Calculated properties

Formula, Symmetry, System, Method, Remark, Result, expt.
Ag12Sn3Sb, "Fmm2, no. 42", -, r2SCAN meta-GGA, doubtful: it includes the strain energy of another functional's geometry, formation energy 0.03 eV/atom, -
ordered Li0.5Na0.5BiTe2, "Imma, no. 74", "Imma configuration, 46% heteroatomic pairs", SevenNet-l3i5 (machine-learned potential), -, volume 31.9 Å³/atom, -
C4H5BrClN3, "P-1, no. 2", under 1.5 GPa pressure, r2SCAN+D3(BJ), -, longest distance from Br to its first shell of neighbours 1.879 Å; change in volume -8.244 %, -
cubic titanium(II) hydride, -, +2% [110] uniaxial strain, r2SCAN meta-GGA, -, calculated band gap 0.00 eV, "unstrained TiH2 (Fm-3m): band gap = 0 eV (metallic, no gap)"
Cs6TeSO8F2, "F-43m, no. 216", +1.5% (111) biaxial strain, HSE06 hybrid DFT, doubtful, hole mass (harmonic mean over directions) 4.534 m_e, -
4H-ZnS, P63mc, -, HSE06 hybrid DFT, doubtful: the cell may not be fully relaxed, lattice constant a 3.825 Å; lattice constant c 12.51 Å; density 4.082 g/cm³; mean distance to the nearest neighbour 2.343 Å; shortest distance from S to its first shell of neighbours 2.342 Å; longest distance from S to its first shell of neighbours 2.348 Å, "a = 3.81, c = 12.46 Å (4H); ZnS (wurtzite, P63mc): density = 4 g/cm³"
Sr3RuFe2O9, "P-3m1, no. 164", -, PET-OMat-S (machine-learned potential), -, volume 12.4 Å³/atom, -
xenon (Xe), "P63/mmc, no. 194", -, r2SCAN+D3(BJ), -, electron effective mass 0.40 m_e, -